First-principles data

Formula  Space group  System  Theory  Remark  Result  measured
CuSc3  Pm-3m  -  DFT (LDA)  -  calculated energy band gap 0.0 eV  -
TaSrNO2  Pmc2_1  ε = +2% along [010], all other strain components zero  DFT-r2SCAN  -  lowest photon energy hν with α ≥ 10 μm⁻¹ 3.196 eV; spectral reflectance at 589 nm 21.64 %; n(589 nm) 2.727; extinction coefficient κ (λ = 589 nm) 0.170; n(193 nm) 1.880; extinction coefficient κ (λ = 193 nm) 1.302  -
ReWCr10  P-1  -  DFT-r2SCAN  -  cell volume per atom 12 Å^3/atom  -
wurtzite-stannite SnHgAg2Se4  -  ε_[010] = +2%, uniaxial  DFT-PBEsol  -  cell volume per atom 28 Å^3/atom  unstrained SnHgAg2Se4 (Pmn21): volume = 27.13 Å³/atom (diffraction)
CHN5O3  Cc  ε_[001] = -2.4%, uniaxial  DFT (LDA)  -  hole effective mass (harmonic mean over directions) 4.020 mₑ  -
WTa2B6  R-3m  ε_[11-20] = +2%, uniaxial  PET-OMat-S (machine-learned potential)  -  total energy per atom referenced to zero strain 4.918 meV/atom; σ (uniaxial, tension positive) 8.606 GPa  -
Fe3Al  Fm-3m  +2% biaxial strain in the (111) plane, other dimensions held  EAM (force field)  -  total energy per atom referenced to zero strain 10.46 meV/atom; mean in-plane stress (negative in compression) 6.337 GPa  -
Ge3AsO4F3  R3  -  r2SCAN+rVV10  -  conduction-band effective mass 1.17 mₑ  -
C28H12F4N4O2S2  P-1  2 GPa  rVV10  doubtful: the cell isn't fully relaxed  hole effective mass (harmonic mean over directions) 0.966 mₑ  -
AuCu3-type Al3Pu  -  ε_biax = +1.5% in the (001) plane  DFT-HSE06  -  calculated energy band gap 0.0 eV  -
InBi3Te6  R3m  -  HSE06+D3(BJ)  -  calculated energy band gap 0.5 eV  -
BiBa3O  Pm-3m  ε_biax = +2% in the (111) plane  DFT-r2SCAN  -  cell length a 5.491 Å; density ρ 6.395 g/cm^3; average nearest-neighbor distance 2.964 Å; shortest O–X distance (X in the first shell) 2.745 Å; longest O–neighbour distance in the first coordination sphere 2.745 Å; ε_⊥ (normal to the (111) plane) -1.451 %  -
AlIn5P3Sb3  Amm2  -  DFT-HSE06  doubtful: it includes the strain energy of another functional's geometry  enthalpy of formation 0.0 eV atom⁻¹  -
FeRh4Si2  R-3m  -  DFT-PBEsol  -  DOS near E_F (about ±0.2 eV) 0.387 states/eV per atom; near-E_F spin polarization -6.70 %; largest local spin magnetic moment μ_spin 3.032 μ_B; E_MCA (positive: easy axis, negative: easy plane) 0.008 meV/atom; uniaxial magnetocrystalline anisotropy constant K_u (positive for easy axis) 0.092 MJ/m³; μ_orb of the most magnetic element 0.068 μ_B  -
Ga4NAs2Sb  R3m  -  MACE-MPA-0 (machine-learned potential)  without LO-TO splitting  highest-frequency Γ mode without LO–TO splitting 528 1/cm  -
NiMnSb2  P-3m1  -  DFT-PBEsol  not the ground state  K_0 99 GPa  -